DFT results

formula & symmetry & case & method & volume per atom [A^3/atom] & lab value \\
\hline
rhombohedral Ni$_{2}$SSe & R$\bar{3}$m & - & DFT (PBEsol) & 14 & - \\
rhombohedral SnSi$_{4}$C$_{5}$ & R3m & +0.75% biaxial strain parallel to (10$\bar{1}$0) & DFT (PBEsol) & 12 & - \\
tetragonal PbHfO$_{2}$S & P4/mmm & under an applied pressure of 7.5 GPa & DFT (PBE) & 17 & - \\
B2PSb & P3m1 & - & DFT (PBEsol) & 15 & - \\
Nb3Si & Pm-3m & - & DFT (PBE) & 17 & volume 18.79 Å³/atom (diffraction) \\
SnSiO4 & C2221 & - & DFT (PBEsol) & 16 & - \\
cubic AgGa & Pm$\bar{3}$m & - & LAK & 19 & volume 15.94 Å³/atom (diffraction) \\
monoclinic CoNiAu$_{2}$Sn$_{4}$ & P2/m & +1% biaxial strain parallel to (100) & r2SCAN meta-GGA & 20 & - \\
MgF2 & P-3m1 & - & r2SCAN+D4 & 12 & MgF2 (P42/mnm): volume 10.87 Å³/atom (diffraction) \\
tetragonal BaMg$_{2}$Pb$_{2}$ & P4/nmm & -0.75% biaxial strain parallel to (001) & DFT (PBEsol) & 29 & unstrained BaMg2Pb2 (P4/nmm): volume 30.27 Å³/atom (diffraction) \\
hexagonal BN & P$\bar{6}$m2 & atoms initially in the WC-type arrangement & DFT-LDA & 6 & BN (F-43m): volume 5.91 Å³/atom (diffraction) \\
C & Fd-3m & - & SCAN & 6 & volume 5.67 Å³/atom (293 K, diffraction) \\